Computed values

fluorite CdF2 [Fm-3m] was studied in AFQMC, where its cell volume per atom equals 12.9 A^3/atom. In experiments on it, the volume is 13.03 Å³/atom (diffraction). LuPd2Si2 [I4/mmm, No. 139] was studied in GGA-PBEsol, where its cell volume per atom equals 16.2 A^3/atom. Be2Hg2STe3 [Pmm2, No. 25] was studied in r²SCAN, where its cell volume per atom equals 26.2 A^3/atom. wurtzite CdTe was studied in HSEsol, where its cell volume per atom equals 34.0 A^3/atom. As measured, CdTe (F-43m) has a volume of 34.01 Å³/atom (diffraction). Within GGA-PBEsol, CaKO4RbSn [P2/m, No. 10] (-3% biaxial strain parallel to (001)) is found to have a cell volume per atom of 14.5 A^3/atom. alpha-B [R-3m] (-0.75% uniaxial strain along [11-20]) was studied in PET-OMAD-S (machine-learned potential), where its cell volume per atom equals 7.1 A^3/atom. As measured, unstrained B (R-3m) has a volume of 7.32 Å³/atom (diffraction). HfSe2SnTe2 [C2/m, No. 12] (+2% biaxial strain parallel to (100)) was studied in HSE06+D3(BJ), where its cell volume per atom equals 27.4 A^3/atom. CaCu2Ga2Sc [P-3m1, No. 164] was studied in HSE12, where its cell volume per atom equals 19.0 A^3/atom. Within r²SCAN, Sn3SrZn [I4mm, No. 107] is found to have a cell volume per atom of 27.7 A^3/atom. Within r²SCAN, Nb4TiMo [P-3m1] is found to have a cell volume per atom of 17.3 A^3/atom. Hg2Li2PSb [R3m, No. 160] (ε_[1-100] = -1%, uniaxial) was studied in PET-MAD-S 1.6 (machine-learned potential), where its cell volume per atom equals 22.0 A^3/atom. Within r²SCAN, Al3As3BiGa [Pmm2, No. 25] is found to have a cell volume per atom of 24.9 A^3/atom.